- orthorhombic SiSe$_{2}$, +1% biaxial strain parallel to (100), zero out-of-plane strain: HSE06@PBE theoretical minimum direct band gap 2.926 eV
- Pb2FeNbO6 [P4/mmm], -0.75% biaxial strain in the (100) plane: GGA-PBEsol N(E) within ~0.2 eV of E$_{F}$ 0.327 states/eV per atom, spin polarisation of the electronic states near the Fermi level -49.20 %, maximum site-projected spin moment 2.859 μ_B, strain energy 1.441 meV per atom, average in-plane stress (σ$_{xx}$ + σ$_{yy}$)/2 (tensile > 0) -2.314 GPa [lab value: unstrained PbFe0.5Nb0.5O3 (alloy, rhombohedral perovskite, R3): ordered moment = 2.55 μB (polycrystal, for Fe, 4.2 K, neutron diffraction)]
- PtPdSi$_{2}$ [Pmn2$_{1}$, #31], -1% axial strain in the [100] direction: GGA-PBEsol N(E) within ~0.2 eV of E$_{F}$ 0.232 states/eV per atom, strain energy 0.534 meV per atom, uniaxial stress σ (positive in tension) -1.256 GPa
- ordered W$_{0.5}$Mo$_{0.5}$Se$_{2}$, ultrathin sheet: GLLB-SC (remark: doubtful) average electron effective mass 0.47 m0
- NbSnS$_{2}$Se$_{2}$ [P2/m, #10]: GGA-PBE N(E) within ~0.2 eV of E$_{F}$ 0.460 states/eV per atom
- SnSi6C4Ge3 [R3m]: GGA-PBE a 3.177 Å, c-axis lattice parameter 71.32 Å, ρ 4.420 g/cc, ⟨d$_{NN}$⟩ 2.099 Å
- Hg [C2/m, #12]: GGA-PBEsol (remark: doubtful: it includes the strain energy of another functional's geometry) energy per atom referenced to the P6/mmm structure 33.24 meV per atom
- AlSc3O6 [R3], +3% uniaxial strain along [0001]: rigid-ion Morse (force field) atomic volume 11 Å^3/atom
- cubic CsPbBr$_{3}$ [Pm$\bar{3}$m, #221], -2.4% axial strain in the [111] direction: SevenNet-l3i5 (machine-learned potential) strain energy 0.858 meV per atom, uniaxial stress σ (positive in tension) -0.258 GPa
- TeSe$_{5}$ [C2, #5], +2.4% biaxial strain parallel to (001), zero out-of-plane strain: PBE+D3(BJ) average electron effective mass 0.10 m0
- Se [P3121]: LDA theoretical minimum direct band gap 0.299 eV [lab value: smallest direct gap = 1.95 eV (at an unstated temperature)]
- LaTiO$_{2}$Te [P4/mmm, #123]: MACE-MPA-0 (machine-learned potential) (remark: without LO-TO splitting) highest optical phonon frequency at Γ 319 1/cm